First-principles data

SnGe8C (11-20) (No. 160), 7.9 Å thick film; DFT (PBEsol); vacuum work function 4.52 eV
Al3InPAs3 (11-20) (No. 160), 4.1 Å thick film; HISS; theoretical minimum direct energy gap 3.069 eV
NbTi5ZrN7 (No. 8), P-on-N substitution (site 1 of 7), 1-in-21 replacement; DFT (PBEsol); DOS near EF (about ±0.4 eV) 0.420 states/eV per atom
MgFeAlO4 (Imma), Cl substituting for O (next to 2 Al, 1 Fe and 1 Mg), 1 in 16; DD-PBE0 (remark: doubtful: the run may have ended in a false, metastable or unconverged electronic or spin state); theoretical maximum gap around the Fermi energy 1.189 eV; theoretical energy gap between occupied and unoccupied states 1.189 eV
Al3Ga2P5 (11-20) (No. 160), 5.8 Å thick film; DFT (r2SCAN); CBM depth below vacuum 5.03 eV
HP2-SiS2 (No. 14), Fe-on-Si substitution (site 2 of 3), 1-in-12 replacement; hybrid DFT (HSE06) (remark: doubtful: the run may have ended in a false, metastable or unconverged electronic or spin state); theoretical maximum gap around the Fermi energy 1.216 eV; theoretical energy gap between occupied and unoccupied states 1.216 eV; total magnetic moment per cell 2 μB; largest atomic spin magnetic moment 2.231 μB
Ga4Ti2Dy (No. 139); DFT (r2SCAN) (remark: doubtful: it includes the strain energy of another functional's geometry); formation energy -0.58 eV/atom
CoTeI, 2D slab; DFT (PBEsol); unit-cell parameter a 3.711 Å; unit-cell parameter b 6.583 Å; thickness between the outermost atoms 2.924 Å
NiTlO3 (No. 62); DFT (PBEsol) (remark: doubtful); formation energy -0.74 eV/atom
Pd4ScLa2Si3 (No. 21), As-on-Si substitution (5-fold site), 1-in-9 replacement; SCAN+rVV10 (remark: doubtful: it includes the strain energy of another functional's geometry); energy of substitution -0.38 eV
Zn2MgO3 (No. 164), neutral interstitial H, 48-site supercell; r2SCAN+rVV10; theoretical maximum gap around the Fermi energy 1.989 eV; theoretical energy gap between occupied and unoccupied states 0.000 eV; vs measured: Zn2MgO3 (alloy, P63mc): band gap 3.99 eV (film, optical transmission)
Cu2CaGe (No. 194); DFT (PBEsol); DOS near EF (about ±0.2 eV) 0.385 states/eV per atom; isotropic shear modulus μ (Hill approximation) 36.89 GPa; Young's modulus E in the Hill approximation 93.24 GPa; elastic stiffness coefficient c11 171.9 GPa; elastic stiffness coefficient c12 65.64 GPa; elastic stiffness coefficient c13 19.54 GPa